Simulation summary

VCrCl6 [R3], sheet, 1 layer
functional: DFT (PBE)
largest on-site spin moment: 2.731 μB

CeLaTe6 [Amm2, orthorhombic]
functional: PBE+D3
largest on-site spin moment: 0.609 μB

Co3Ni3Cd2N2 [Pmmm, orthorhombic]
functional: hybrid DFT (HSE06)
largest on-site spin moment: 1.656 μB

CuCrS2 [R3m, rhombohedral]
functional: PBE+U
largest on-site spin moment: 3.200 μB
observed: ordered moment 2.37 μB (for Cr, by neutron diffraction)

AuBe5-type ZrNi5
functional: DFT (PBE)
largest on-site spin moment: 0.252 μB

CuSeO4 [Cmcm]
functional: DFT (PBEsol)
largest on-site spin moment: 0.633 μB
observed: CuSeO4 (Pnma): ordered moment 0.9 μB (for Cu, give or take 0.1, at 7.2 K, by neutron diffraction, on a powder)

Mn2ZrSnO6 [R3, rhombohedral]
functional: PBE+U
largest on-site spin moment: 4.625 μB

double perovskite Sr2CoReO6
functional: revTPSS
largest on-site spin moment: 2.354 μB

thortveitite-type Mn2V2O7, (010) slab, 12.8 Å film
functional: DFT (r2SCAN)
largest on-site spin moment: 3.977 μB

InGaSe2, Zn_{In} in a sheet, 1 in 9
functional: DFT (r2SCAN)
largest on-site spin moment: 0.097 μB

SmAgCu4 [F-43m]
functional: optB88-vdW+U
remark: not the ground state
largest on-site spin moment: 5.360 μB

Ba2AlTaO6 [Fm-3m, cubic], Zn_{Al}, 1 in 4
functional: DFT (PBEsol)
largest on-site spin moment: 0.121 μB

CrF3 [R-3c]
functional: DFT (r2SCAN)
largest on-site spin moment: 2.407 μB
observed: ordered moment 3 μB (for Cr, 4.2 K)

TiCrI6 [R3, rhombohedral]
functional: r2SCAN+rVV10
largest on-site spin moment: 3.152 μB

NaMgVO4 [Cmcm, orthorhombic], neutral vanadium on the Mg site, 28-atom cell
functional: DFT (PBEsol)
remark: doubtful
largest on-site spin moment: 1.459 μB

CaRuO3 [Pnma], (100) surface, 11.1 Å film
functional: hybrid DFT (HSE06)
largest on-site spin moment: 1.091 μB